Calculated properties

HISS predicts that a neutral Mg vacancy (V$_\text{Mg}$) in Cu$_{2}$MgO$_{4}$ in I4$_{1}$/amd, tetragonal (28-atom cell) (remark: doubtful) has a calculated largest energy gap near the Fermi level of 1.086 eV. hybrid DFT (HSE06) predicts that a neutral Fe vacancy (V$_\text{Fe}$) (site 1 of 2) in FeO$_{5}$PZn in P$\bar{1}$, triclinic (32-atom cell) has a calculated largest energy gap near the Fermi level of 1.798 eV, a calculated occupied-unoccupied gap of 1.798 eV, a M$_{tot}$ per cell of 4 μ_B and a maximum atom-resolved spin moment of 3.486 μ_B. r²SCAN+rVV10 predicts that Al substituting for Ga (site 3 of 4) in In2Ga2P3As in P1 (1 in 8) has a calculated largest energy gap near the Fermi level of 0.861 eV and a calculated occupied-unoccupied gap of 0.861 eV. hybrid DFT (HSE06) gives K substituting for La in LaCu4In in F-43m (1 in 4) a calculated largest energy gap near the Fermi level of 0.222 eV and a calculated occupied-unoccupied gap of 0.000 eV. In the lab, CdGeP2 (I-42d) shows a band gap of 1.7 eV (single crystal, absorption edge and electroreflectance). vdW-DF gives chalcopyrite CdGeP$_{2}$ a calculated largest energy gap near the Fermi level of 0.918 eV and a calculated occupied-unoccupied gap of 0.918 eV. hybrid DFT (HSE06) gives F incorporated on the O sublattice (F$_\text{O}$) (site 1 of 3) in BaGaO$_{5}$Ta in C2/c, monoclinic (1 in 20) a calculated largest energy gap near the Fermi level of 4.965 eV and a calculated occupied-unoccupied gap of 0.000 eV. Measurements on CdSe (P63mc) find a band gap of 1.74 eV (α, 298 K). r²SCAN50 predicts that wurtzite CdSe in P6$_{3}$mc, hexagonal has a calculated largest energy gap near the Fermi level of 3.972 eV and a calculated occupied-unoccupied gap of 3.972 eV. When B4O7Sr (Pmn21) is measured, the optical gap is 10.33 eV (orthorhombic Pmn21, optical absorption edge). DFT (PBEsol) predicts that B$_{4}$O$_{7}$Sr in Pmn2$_{1}$, orthorhombic has a calculated largest energy gap near the Fermi level of 7.213 eV and a calculated occupied-unoccupied gap of 7.213 eV. hybrid DFT (HSE06) gives GeSc$_{2}$Se$_{4}$ in I4$_{1}$/amd, tetragonal a calculated largest energy gap near the Fermi level of 1.343 eV and a calculated occupied-unoccupied gap of 1.343 eV. hybrid DFT (HSE06) gives Li18Th9As16Se2 in C2/m (close pair) a calculated largest energy gap near the Fermi level of 1.411 eV and a calculated occupied-unoccupied gap of 0.000 eV. DD-RSH-CAM predicts that CsFO$_{7}$P$_{2}$Si in P2$_{1}$, monoclinic has a calculated largest energy gap near the Fermi level of 10.38 eV and a calculated occupied-unoccupied gap of 10.38 eV. DFT (PBEsol) predicts that Se incorporated on the P sublattice (Se$_\text{P}$) (site 1 of 3) in ordered AlP$_{0.5}$Sb$_{0.5}$ in Cm, monoclinic (11.1% Se) has a calculated largest energy gap near the Fermi level of 0.646 eV and a calculated occupied-unoccupied gap of 0.000 eV.